Simulation summary

compound  symmetry  measured  method  average volume per atom [A^3/atom]
hexagonal Ni6TiSiGe3  P-6m2, no. 187  -  HSEsol  12.0
orthorhombic TaPt2Ni  Pmmn, no. 59  -  EAM (force field)  14.6
LaPdAl2Ge  C2  -  SevenNet-0 (machine-learned potential)  20.1
L21 ZrCu2In  -  volume = 16.15 Å³/atom (diffraction)  r2SCAN+SOC  16.3
tetragonal strontium peroxide (SrO2)  I4/mmm, no. 139  volume = 13.76 Å³/atom (diffraction)  r2SCAN+D3(BJ)  13.7
tetragonal Co2AlSiGe2  P-4m2, no. 115  -  PBEsol  13.9
hexagonal KZnP  P63/mmc, no. 194  volume = 24.48 Å³/atom (diffraction)  PBEsol  23.6
tetragonal hafnium germanate (HfGeO4)  I41/amd, no. 141  HfGeO4 (I41/a): volume = 10.34 Å³/atom (diffraction)  r2SCAN  11.5
orthorhombic Ba2La6Te3S5  Imm2, no. 44  -  SevenNet-l3i5 (machine-learned potential)  30.7
tetragonal Ba4SrZn5  P4/mmm, no. 123  -  LDA  29.1
orthorhombic Ta3TeS  Cmcm, no. 63  -  r2SCAN+D3(BJ)  20.7
orthorhombic ScAgTe2O8  Cmmm, no. 65  -  MACE-MPA-0+D3(BJ) (machine-learned potential)  12.9
tetragonal CaRhBi2  P4/nmm, no. 129  -  PET-OMat-S (machine-learned potential)  26.4
tetragonal V7Rh  I4/mmm, no. 139  -  PBEsol  12.9
monoclinic CaMgHg2Al2  C2/m, no. 12  -  r2SCAN  21.8
tetragonal PdPt3Ni4Sn8  I4mm, no. 107  -  PBEsol  17.7